{"compound": "LaIrSi3", "space_group": "I4mm", "system": "-3% biaxial strain in the (001) plane", "method": "optB88-vdW", "mean atomic volume [A^3/atom]": 17.9, "expt.": "unstrained LaIrSi3 (I4mm): volume = 18.04 Å³/atom (diffraction)"}
{"compound": "Cd5HgS5Se", "space_group": "P3m1", "method": "PBEsol", "mean atomic volume [A^3/atom]": 25.5}
{"compound": "rock-salt ZrN", "space_group": "Fm-3m", "method": "r²SCAN", "mean atomic volume [A^3/atom]": 12.0, "expt.": "volume = 11.99 Å³/atom (diffraction)"}
{"compound": "Ag2Cu3InSn2", "space_group": "Pm", "system": "-2% (100) biaxial strain", "method": "r²SCAN", "mean atomic volume [A^3/atom]": 17.8}
{"compound": "CrP3O9", "space_group": "Cc", "method": "PBE+U", "mean atomic volume [A^3/atom]": 14.1, "expt.": "volume = 11.93 Å³/atom (diffraction)"}
{"compound": "YLuO3", "space_group": "P3m1", "method": "PBE", "mean atomic volume [A^3/atom]": 13.1}
{"compound": "Ba4CaO5", "space_group": "I4/mmm", "system": "-1.6% biaxial strain in the (100) plane", "method": "PBE", "mean atomic volume [A^3/atom]": 20.4}
{"compound": "herzenbergite (SnS)", "system": "-2.4% (100) biaxial strain", "method": "rVV10", "mean atomic volume [A^3/atom]": 25.0, "expt.": "unstrained SnS (Pnma): volume = 24.19 Å³/atom (diffraction)"}